According to PBEsol+SOC, TiRhNi2 [I4/mmm] (keeping the TiRhCu2 lattice) has a calculated E_gap of 0.00 eV.
According to PBEsol+D3(BJ), Rb2GaF5 [P4/mmm] has a calculated lowest direct bandgap of 5.595 eV.
At the r2SCAN+D3(BJ) level, Ga6Se5S [P3m1] (at 3 GPa) shows a volumetric change of -7.398 %.
At the DFT-PBEsol level, Eu2Cu2SiGe [P-6m2] shows a transverse wave speed cT in a polycrystalline solid of 2.290 km s⁻¹ and a Debye temperature derived from elastic moduli of 279.0 K.
According to r2SCAN+D3(BJ), Ba2SeS5 [C2] (remark: doubtful: it includes the strain energy of another functional's geometry) has a formation energy per atom of -1.34 eV per atom.
At the DFT (r2SCAN) level, Sr2PbGe3Sb3As [Cm] shows a V/N of 29.6 Å³ per atom.
At the hybrid DFT (HSE06) level, CsRbK2I4 [P2/m] (at 4 GPa) shows a calculated E_gap of 5.19 eV.
According to SevenNet-0 (machine-learned potential), CsTlTe [P3m1] (remark: doubtful: it relaxed to a cell whose proportions differ from the given one's by over 8%) has a formation energy per atom of -0.71 eV per atom.
According to DFT-PBEsol, CdHgZn2S4 [I-42m] has a directional harmonic mean hole mass ⟨1/mh*⟩⁻¹ of 0.252 m_0, a Hill shear modulus of 23.84 GPa, a VRH Young's modulus of 64.15 GPa, an elastic constant C11 of 86.31 GPa and an elastic constant C12 of 58.64 GPa.
At the DFT (r2SCAN) level, BeZnS2 [P-4m2] (under biaxial strain of -3% in the (001) plane) shows a calculated E_gap of 3.24 eV.
At the DFT-PBEsol level, Ba3Sr [Fm-3m] shows a calculated E_gap of 0.00 eV.
At the DFT-PBEsol level, RbCd4P2As [P4/mmm] shows a V/N of 25.2 Å³ per atom.
At the PET-MAD-S 1.6 (machine-learned potential) level, Pd4CuAl3 [P4/mmm] shows an elastic constant C44 of 84.07 GPa and a Voigt-Reuss-Hill Poisson ratio ν_VRH of 0.371.
According to DFT (r2SCAN), Na3LiZr2Se6 [C2/m] has a crystallographic density Dx of 4.359 g/cm^3, an average nearest-neighbor distance of 2.743 Å, a lattice parameter a of 6.955 Å, a cell length b of 11.97 Å, a lattice parameter c of 7.049 Å and a conventional-cell β of 108.2 deg.
According to MACE-MPA-0 (machine-learned potential), Ni2AuZn3 [P4/mmm] (remark: doubtful: it relaxed to a cell whose proportions differ from the given one's by over 8%) has a formation energy per atom of -0.23 eV per atom.
According to DFT (LDA), RbMgTlF4 [I4mm] (under biaxial strain of -2.4% in the (001) plane) has a V/N of 14.7 Å³ per atom.
At the DFT (r2SCAN) level, Cu2GaAlO4 [P-3m1] (at 4 GPa) (remark: without LO-TO splitting) shows a top zone-centre optical mode of 815 cm⁻¹.
According to vdW-DF2, MnPtO3 [R-3] has a calculated E_gap of 0.86 eV.
At the DFT (r2SCAN) level, Sr2AlNbO6 [Fm-3m] shows a lattice parameter a of 7.787 Å, a crystallographic density Dx of 5.501 g/cm^3 and an average nearest-neighbor distance of 2.087 Å. When it is measured, a = 7.786 Å (experimental cell edge).
According to PET-OMat-S+D3(BJ) (machine-learned potential), Bi2S3 [R-3c] has an orientation-averaged phonon thermal conductivity at room temperature of 1.578 W/m·K, a 300 K lattice thermal conductivity (LTC) transverse to the c axis of 1.570 W/m·K, a c-axis phonon thermal conductivity κph at room temperature of 1.595 W/m·K and a direction-averaged lattice contribution to the thermal conductivity at room temperature with every element isotopically pure of 1.580 W/m·K. In experiments on Bi2S3 (Pnma), the thermal conductivity is 0.021 W/(cm K), or 2.1 W/(m K) and the thermal conductivity is 0.87 W/(m K) (polycrystal, 295 K).
At the r2SCAN+D3(BJ) level, LiZn2InO4 [I-42m] shows a formation energy per atom of -1.76 eV per atom.
At the DFT (r2SCAN) level, CsTaF6 [Fm-3m] (remark: doubtful: two programs disagree under PBEsol) shows an average distance from the Cs site to its 6 nearest neighbors of 3.018 Å.
According to BLYP, antifluorite Mg2C (under biaxial strain of +3% in the (001) plane) (remark: without LO-TO splitting) has a top zone-centre optical mode of 361 cm⁻¹.
At the MACE-MPA-0 (machine-learned potential) level, LiPd2H [Fd-3m] shows a V/N of 15.6 Å³ per atom.
According to LAK, CrSn2 [I4/mmm] has a V/N of 19.3 Å³ per atom. Experimentally, CrSn2 (Fddd) has a volume of 19.60 Å³/atom (diffraction).
At the DFT (r2SCAN) level, Ag2ZnBr4 [I-4] shows a V/N of 29.4 Å³ per atom.
According to TASK, cubic Ca2Sn has a calculated E_gap of 1.35 eV. When Ca2Sn (PbCl2 type, Pnma) is measured, the band gap is 0.9 eV.
At the hybrid DFT (HSE06) level, SrMoF6 [P312] (+1.6% biaxial strain in the (11-20) plane, other dimensions held) shows a magnetization M of 0.25 Bohr magnetons per atom.
At the hybrid DFT (HSE06) level, Ir2In2Al [C2/m] shows a V/N of 17.6 Å³ per atom.
According to hybrid DFT (HSE06), WRuAg2 [Cmcm] has a calculated E_gap of 0.00 eV.
At the DFT (r2SCAN) level, Ta8Si3Ge [P422] shows a near-Fermi-level density of states (DOS, window half-width ≈ 0.4 eV) of 0.547 states/eV per atom.
According to hybrid DFT (HSE06), Ag2ZnGeS4 [Pc] has a calculated lowest direct bandgap of 2.287 eV and a directional harmonic mean hole mass ⟨1/mh*⟩⁻¹ of 0.547 m_0. As measured, Ag2ZnGeS4 (tetragonal, I-42m) has a band gap of 2.5 eV.